Calculated properties

Formula	Symmetry	Case	Theory	Magnetic moment [μ_B/atom]	experimental value
FeCo2Te4	C2/m	under 10 GPa	revPBE	0.1	-
CeGa2	P6/mmm	-	rSCAN	0.2	saturation moment per atom = 0.4667 μB